## MnCrS2 (C2/m)
r2SCAN meta-GGA results
volume: 16.6 Å³ per atom

## anti-K2NiF4-type Ba4Sb2O
r2SCAN meta-GGA results
volume: 36.5 Å³ per atom
observed: volume = 33.55 Å³/atom (diffraction)